Computed values

[r²SCAN] Pd3Se2 in R3, rhombohedral, S-on-Se substitution (SSe), 1/14 substitution: a-axis lattice constant = 6.444 angstrom, unit-cell parameter c = 7.830 angstrom, doped-site bond distance d_avg, averaged over the 6 nearest neighbours = 2.470 angstrom, relative change in volume per atom = -0.633 %
[GGA-PBEsol] GaIr2NiSi2Ti3 in Amm2, orthorhombic: volume = 13.8 Å³/atom
[HISS] CuRh3Zn2(010) in Cmmm, orthorhombic, 18.9 Å slab: calculated bandgap = 0.00 eV
[GGA-PBEsol] MoP2Sb2W in Cm, monoclinic: heat of formation = -0.22 eV/atom
[r²SCAN] CGe4Si11 in Pm, monoclinic, Ga-on-Si substitution (GaSi) (site 9 of 11), 1/22 substitution: a-axis lattice constant = 6.570 angstrom, length of lattice vector b = 3.801 angstrom, unit-cell parameter c = 12.64 angstrom, doped-site bond distance d_avg, averaged over the 4 nearest neighbours = 2.342 angstrom, relative change in volume per atom = 0.415 %
[rev-vdW-DF2] CdCl2O2Pb2 in C2/m, monoclinic, freestanding sheet, 2 monolayers: hole effective mass mh* harmonically averaged over directions = 1.775 m_e
[WC] AlMn6Sn5Zr in P-6m2, hexagonal, neutral Zr antisite on the Sn site (ZrSn) (site 1 of 4), cell size N_atoms = 39 (remark: doubtful): total spin moment per cell = 36.8 μ_B
[r²SCAN] AgInTiZn(110) in P4mm, tetragonal, 8.4 Å slab: electron work function = 4.26 eV
[GGA-PBEsol] Ca2CuNiSn4(010) in Amm2, orthorhombic, 8.7 Å slab: electron work function = 3.77 eV
[r²SCAN] Co3Fe4Ni2Pt(110) in P4mm, tetragonal, 6.0 Å slab: electron work function = 4.93 eV
[HSE] SrLa5Au6 in C2/m, Pt substituting for Au (next to 6 Au, 6 La and 2 Sr), 1 in 18: near-Fermi-level density of states (DOS, window half-width ≈ 0.4 eV) = 0.634 states/eV per atom
[HISS] C3Nb3Zr(11-20) in R3m, rhombohedral, 4.7 Å slab (remark: doubtful: it includes the strain energy of another functional's geometry): γ_surf = 3.14 J/m²
[GGA-PBEsol] Cl5CuLi4 in R3m, rhombohedral: single-crystal elastic constant C13 = 20.61 GPa, single-crystal elastic constant C33 = 47.34 GPa, single-crystal elastic constant C44 = 6.97 GPa, ν (Hill average) = 0.370
[PBEsol+DMFT] MnNi3S4 in P-43m, cubic, Sb-on-Mn substitution (SbMn), 1/4 substitution: largest lasting magnetic moment of any d shell in the paramagnetic regime = 0.270 μ_B, largest equal-time local magnetic moment of any d shell = 2.004 μ_B
[PET-OMat-S (machine-learned potential)] CoNb2Si2 in Immm, orthorhombic: bulk modulus B0 = 201 GPa
[TASK] I2S2Ti in C2/m, monoclinic, freestanding sheet, 3 monolayers: calculated bandgap = 1.20 eV
[GGA-PBEsol] CrF6Sr(11-20) in R-3m, rhombohedral, 10.7 Å slab: electron work function = 7.04 eV
[r2SCAN+rVV10] SnZnS2 in P63mc: a-axis lattice constant = 3.802 angstrom, unit-cell parameter c = 14.88 angstrom, density = 4.425 g cm⁻³, mean NN distance = 2.424 angstrom, mean interlayer distance = 7.441 angstrom
[r²SCAN] AsBi3S6 in Cmc21, orthorhombic: heat of formation = -0.30 eV/atom
[MN15] BaIO6Tl in P312, trigonal, N-on-O substitution (NO), 1/18 substitution: calculated maximum gap around the Fermi energy = 4.423 eV, calculated energy separation between the highest filled and lowest empty states = 4.423 eV, total spin moment per cell = 1 μ_B, maximum atom-resolved spin moment = 0.630 μ_B
[DFT-LDA] BiCa4ITe2 in I4/mmm, tetragonal (remark: doubtful: it includes the strain energy of another functional's geometry): heat of formation = -1.56 eV/atom
[r²SCAN] BiHf2SbTi2(100) in I4mm, tetragonal, 4.0 Å slab: calculated bandgap = 0.00 eV
[r²SCAN] B2MoSc in Amm2, orthorhombic, neutral Mo vacancy (VMo), cell size N_atoms = 28: near-Fermi-level density of states (DOS, window half-width ≈ 0.4 eV) = 0.472 states/eV per atom
[HSE] CsH in P63/mmc, hexagonal: volume = 32.0 Å³/atom [lab value: CsH (Fm-3m): volume 32.40 Å³/atom (diffraction)]